Calculated properties

Formula; Symmetry; System; measured; Theory; Remark; Result
Hf₄ZrTi₃S₁₆; P3̄m1; neutral lithium interstitial, 24-atom supercell; -; optB88-vdW; doubtful; "net spin magnetic moment per cell 0.024 Bohr magnetons; largest on-site spin moment 0.006 Bohr magnetons"
tin; -; (110) film, thickness of about 10 Å, with substitution of the outermost Sn by In; -; GGA-PBEsol; -; "average nearest-neighbor distance ⟨dNN⟩ 3.028 Å; thickness between the outermost atoms 8.300 Å; nearest-neighbor distance between a substituted site and the rest of the film 3.030 Å"
manganese phosphide; -; (001) film, thickness of about 9 Å, with substitution of the outermost P by B; -; GGA-PBE; -; "average nearest-neighbor distance ⟨dNN⟩ 2.167 Å; thickness between the outermost atoms 6.660 Å; nearest-neighbor distance between a substituted site and the rest of the film 2.068 Å"
NaLiTaVO₆; R3; -; -; DFT-LDA; -; computed energy gap 2.19 eV
dicobalt boride; I4/mcm; -; ordered moment = 0.76 μB (tetragonal I4/mcm, for Co, magnetization); GGA-PBE; -; "DOS within ~0.4 eV of EF 1.036 states/eV per atom; spin polarization around the Fermi energy -51.54 %; largest on-site spin moment 1.099 Bohr magnetons"
HfZrS₄; C2/m; substitutional niobium impurity at the hafnium site, on 1 of 6 sublattice sites; -; PBE+D3(BJ); -; ΔE_sub 2.22 eV
orthorhombic cadmium stannate(010) surface; -; 5.0 Å thin film; -; GGA-PBEsol; -; E_vac − E_VBM 5.73 eV
β-tin nitride; -; neutral oxygen interstitial, supercell of 28 atoms, under nitrogen-rich conditions; -; GGA-PBE; -; formation energy 0.28 eV
WSSe; R3m; sheet, 4L; -; DFT-LDA; doubtful: the k-points may have missed a band edge, or a crossing of bands; electron affinity χ 3.53 eV
copper indium telluride; C2/m; -; "CuInTe2 (I-42d): longitudinal speed of sound = 3.52 km/s (at room temperature, by ultrasonic pulse-echo, on a polycrystal), transverse speed of sound = 1.853 km/s (polycrystal, 295 K, ultrasonic pulse-echo); CuInTe2 (chalcopyrite, I-42d): Young's modulus = 64 GPa (ultrasound), Debye temperature = 195 K; CuInTe2 (I-42d): Poisson's ratio = 0.313"; PET-OMAD-S (machine-learned potential); -; "polycrystalline shear modulus in the Voigt-Reuss-Hill approximation 24.80 GPa; E_Hill 65.65 GPa; Poisson's ratio (Voigt–Reuss–Hill average) 0.324; longitudinal wave speed cL in a polycrystal 3.555 km s⁻¹; polycrystalline transverse sound velocity 1.815 km s⁻¹; θD from elastic constants 210.2 K"
TaNbN₂(100) surface; Imm2; 8.9 Å thin film; -; vdW-DF-C09; -; E_vac − EF 3.99 eV
SnSi₃(100) surface; C2/m; H-capped slab of thickness 9.9 Å; -; AM05; -; electron affinity χ 3.60 eV
ScInN₂; R3̄m; substitutional oxygen impurity at the nitrogen site, on 1 of 14 sublattice sites; -; GGA-PBEsol; -; "a-axis length 3.245 Å; lattice parameter c 15.67 Å; average distance from the dopant site to its 6 nearest neighbors 2.338 Å; relative variation of the volume per atom 0.232 %"
wurtzite GaAs; P63mc; -; GaAs (zincblende, F-43m): band gap = 1.43 eV; HSE; -; "computed largest spacing between adjacent energy levels near the Fermi level 1.015 eV; computed energy separation between the highest filled and lowest empty states 1.015 eV"
W₃Mo₂Si₁₀; C2/m; -; -; GGA-PBEsol; -; "a-axis length 8.457 Å; b 3.202 Å; lattice parameter c 15.01 Å; mass density 8.478 g/cm³; average nearest-neighbor distance ⟨dNN⟩ 2.594 Å; conventional unit cell angle β 99.19 deg"
WMoAl10; P312; -; -; GGA-PBEsol; -; DOS within ~0.4 eV of EF 0.190 states/eV per atom
alpha′-gallium(III) sulfide; Cc; -; a = 11.121, b = 6.409, c = 7.012 Å (powder, synchrotron X-ray diffraction, on the paper's own axes), density = 3.7 g/cm³ (monoclinic, 298 K); GGA-PBE; -; "a-axis length 11.45 Å; b 6.565 Å; lattice parameter c 7.149 Å; mass density 3.400 g/cm³; average nearest-neighbor distance ⟨dNN⟩ 2.287 Å; conventional unit cell angle β 121.1 deg"
LaY₃O₆; P3m1; neutral yttrium vacancy (site 2 of 3), 30-atom supercell; -; GGA-PBEsol; -; "net spin magnetic moment per cell 3 Bohr magnetons; largest on-site spin moment 0.356 Bohr magnetons"
HfSi₅N₈; I4̄; neutral lithium interstitial, 28-atom supercell, elemental reference states; -; AM05; doubtful: it includes the strain energy of another functional's geometry; formation energy 2.80 eV
HfSnS₄; Imma; substitutional chromium impurity at the tin site, on 1 of 4 sublattice sites; -; GGA-PBEsol; -; "net spin magnetic moment per cell 2.071 Bohr magnetons; largest on-site spin moment 2.191 Bohr magnetons"
HgZnSSe(112̄0) surface; P3m1; 8.1 Å thin film; -; WC; -; E_vac − E_VBM 5.86 eV
Pb₂FeNbO₆; Pmm2; -; -; GGA-PBEsol; not the ground state; "a-axis length 3.929 Å; b 8.068 Å; lattice parameter c 4.052 Å"
cesium hexafluoronickelate(IV); Fm3̄m; (110) surface plane, 12.5 Å thin film; -; GGA-PBEsol; -; surface energy γ 0.16 J/m^2
SnSi2; Imma; (100) surface, 4.0 Å film, hydrogen-capped; -; GGA-PBEsol; -; E_vac − E_VBM 4.85 eV
PdNiGe₂(100) surface; Pmn2₁; 5.3 Å thin film; -; GGA-PBEsol; -; E_vac − EF 4.43 eV
ScGe₂SbTe₅; P3m1; neutral tellurium vacancy (next to 3 Sb), 36-atom supercell, elemental reference states; -; GGA-PBE; doubtful: it includes the strain energy of another functional's geometry; formation energy 1.68 eV
NbMo₃Se₈; Pmm2; substitutional chlorine impurity at the selenium site (site 3 of 4), on 1 of 16 sublattice sites; -; PBE+D3(BJ); -; "a-axis length 3.306 Å; b 12.47 Å; lattice parameter c 5.728 Å; average distance from the dopant site to its 3 nearest neighbors 2.468 Å; relative variation of the volume per atom -1.439 %"
Ga₅As₄Sb(010) surface; Cm; 8.2 Å thin film; -; HSE06@PBE; -; electron affinity χ 3.71 eV
Fe₄Ni(100) surface; C2/m; 11.6 Å thin film; -; GGA-PBE; -; "average nearest-neighbor distance ⟨dNN⟩ 2.424 Å; z_max − z_min of the slab's atomic positions 10.36 Å; shortest interatomic distance d_min 2.370 Å"
L12 Pd₃Au; -; -; -; r²SCAN; -; B0 177 GPa
SnSi5; I-4m2; -; -; GFN1-xTB (tight binding); -; volume 23.4 Å3/atom
L12 PtNi₃(111) surface; -; 8.3 Å thin film; -; DFT-LDA; -; magnetic moment per atom 0.62 Bohr magnetons per atom